With PBEsol, we obtain for cubic BaF2 (Fm-3m) (+3% uniaxial strain along [110]) a theoretical Eg (direct) of 6.742 eV. When unstrained BaF2 (Fm-3m) is measured, the smallest direct gap is 11.0 eV (far-UV reflectance).
Calculations on antifluorite Na2S (Fm-3m) (-2% biaxial strain in the (001) plane) with rVV10 yield a theoretical Eg (direct) of 2.374 eV.
Calculations on AlBPSb (P3m1) (at 9 GPa) with PBEsol yield a theoretical Eg (direct) of 1.362 eV.
With r2SCANh, we obtain for ordered ZnS0.5Se0.5 (P-4m2) (-1% biaxial strain in the (001) plane) a theoretical Eg (direct) of 2.898 eV.
Calculations on NaHF2 (I4/mcm) with GW (G₀W₀@PBE) yield a theoretical Eg (direct) of 11.40 eV.
With MS2, we obtain for AlIn3N4 (P-43m) a theoretical Eg (direct) of 0.562 eV.
Calculations on ScAlN2 (P-4m2) (+2% biaxial strain in the (001) plane) with GW (G₀W₀@PBE) yield a theoretical Eg (direct) of 4.098 eV.
Calculations on SrMg2Bi2 (P-3m1) with r2SCAN0 yield a theoretical Eg (direct) of 2.157 eV.